DFT results

Calculations on Nb5Fe (space group P4/mmm, tetragonal) with BLYP yield an electronic density of states near the Fermi level (within about 0.4 eV) of 1.048 states/eV per atom, a DOS spin polarization near E_F of 6.61 % and a maximum local spin moment of 1.125 μ_B.
Calculations on MgCuAl (space group Imma, orthorhombic) with r2SCAN+rVV10 yield an electronic density of states near the Fermi level (within about 0.4 eV) of 0.240 states/eV per atom.
With DFT (r2SCAN), we obtain for Zn3Pt6CoNi2 (space group C2/m) an electronic density of states near the Fermi level (within about 0.4 eV) of 0.544 states/eV per atom, a DOS spin polarization near E_F of -42.47 %, an arithmetic mean of the Voigt and Reuss shear moduli of 82.39 GPa, a Young's modulus (Voigt–Reuss–Hill average) of 218.9 GPa, a maximum local spin moment of 2.283 μ_B and a polycrystalline Poisson's ratio ν (Hill average) of 0.329.
Calculations on BaAuAs (space group P-6m2) with r2SCAN+D3(BJ) yield an electronic density of states near the Fermi level (within about 0.4 eV) of 0.184 states/eV per atom.
Calculations on MnGa4 (space group Im-3m, cubic) (external pressure of 8 GPa) with vdW-DF2 yield an electronic density of states near the Fermi level (within about 0.4 eV) of 0.392 states/eV per atom and a maximum local spin moment of 1.267 μ_B. Experiment gives MnGa4 (Im-3m) an ordered moment of 0.8 μB (for Mn, at 1.5 K, by neutron powder diffraction, on a polycrystal).
With DFT (r2SCAN), we obtain for Y6PdPtAg4 (space group I4/mmm) an electronic density of states near the Fermi level (within about 0.4 eV) of 0.661 states/eV per atom, a maximum phonon frequency at Γ (simulation cell) of 169.2 cm-1 and a formation energy referenced to the P4/mmm phases of Y3PdAg2 and Y3PtAg2 of -2.677 meV atom⁻¹.
Calculations on Mg4ScAg3 (space group Im-3m, cubic) with DFT (PBEsol) yield an electronic density of states near the Fermi level (within about 0.4 eV) of 0.675 states/eV per atom and a maximum phonon frequency at Γ (simulation cell) of 324.6 cm-1.
With DFT (r2SCAN), we obtain for PbTe2 (space group I4/mcm, tetragonal) an electronic density of states near the Fermi level (within about 0.4 eV) of 0.106 states/eV per atom.
With hybrid DFT (HSE06), we obtain for SrMg6InGa (space group P4mm) an electronic density of states near the Fermi level (within about 0.4 eV) of 0.333 states/eV per atom, an arithmetic mean of the Voigt and Reuss shear moduli of 21.18 GPa, a Young's modulus (Voigt–Reuss–Hill average) of 53.56 GPa, a maximum phonon frequency at Γ (simulation cell) of 248.3 cm-1, a formation energy referenced to the P4/mmm phases of SrMg6Ga2 and SrMg6In2 of 1.023 meV atom⁻¹ and a polycrystalline Poisson's ratio ν (Hill average) of 0.265.
Calculations on W2TiMoSe8 (space group Pmm2, orthorhombic) (sheared by +1.5% between the [010] and [100] axes) with HSEsol+SOC yield an electronic density of states near the Fermi level (within about 0.4 eV) of 0.199 states/eV per atom.
Calculations on W2CoRu5 (space group I4/mmm, tetragonal) with DFT (LDA) yield an electronic density of states near the Fermi level (within about 0.4 eV) of 0.847 states/eV per atom.
With mBEEF, we obtain for Pd4S (space group P-421c) an electronic density of states near the Fermi level (within about 0.4 eV) of 0.558 states/eV per atom.